Computed values

Formula, Space group, Case, Functional, Remark, Result, lab value
ordered Cd0.5Mg0.5CS3, "R-3, rhombohedral", biaxially strained by -0.5% in the (0001) plane, DFT (PBE), -, calculated min. direct gap 1.355 eV, -
HfSeTe, -, "freestanding sheet, isotropic in-plane strain of +4.8%", DFT (PBE), -, strain energy 31.00 meV per atom; average in-plane stress (tensile positive) 2.486 N/m, -
TaNbCN, "P3m1, trigonal", -, MS2, doubtful: it includes the strain energy of another functional's geometry, formation energy -0.86 eV atom⁻¹, -
Ti4CN3, "Pmmm, orthorhombic", biaxially strained by +1.5% in the (001) plane, DFT (PBEsol), -, volume per atom 9.6 A^3/atom, -
Be12Pt, "I4/mmm, tetragonal", under uniaxial strain of +1.5% in the [001] direction, AM05, -, DOS within ~0.4 eV of EF 0.151 states/eV per atom; strain energy 1.827 meV per atom; uniaxial normal stress (compression negative) 4.641 GPa, -
LaB2C2, "P4/mbm, tetragonal", under uniaxial strain of +1% in the [110] direction, DFT (PBEsol), -, calculated band gap Eg 0.00 eV, -
Fe3Co2Pt, P-3m1, -, EAM (force field), -, arithmetic mean of the Voigt and Reuss shear moduli 80.37 GPa; isotropic Young's modulus in the Voigt–Reuss–Hill (VRH) scheme 215.8 GPa; c11 377.1 GPa; c12 170.7 GPa; c13 139.5 GPa; c33 404.4 GPa, -
LaBiAl2O6, "R32, rhombohedral", biaxially strained by +2% in the (0001) plane, DFT (PBEsol), -, strain energy 10.95 meV per atom; average in-plane stress (tensile positive) 8.107 GPa, -
WVSe4, "Cmmm, orthorhombic", -, DFT (LDA), -, net magnetic moment μ 0.09 μ_B/atom, -
2H-aluminium phosphide, -, -, HSE06@PBE, -, calculated min. direct gap 3.232 eV, "AlP (cubic, F-43m): smallest direct gap 3.6 eV (4.2 K, at Γ point)"
WN, P63/mmc, -, DFT (PBE), -, DOS within ~0.2 eV of EF 0.402 states/eV per atom; mean Fermi velocity ⟨vF⟩ 7.973 10⁵ m/s, -
LiGaS2, P-3m1, -1.5% biaxial strain in the (0001) plane, hybrid DFT (HSE06), -, calculated band gap Eg 2.20 eV, "unstrained LiGaS2 (orthorhombic Pna21): band gap 4.15 eV (single crystal, optical absorption)"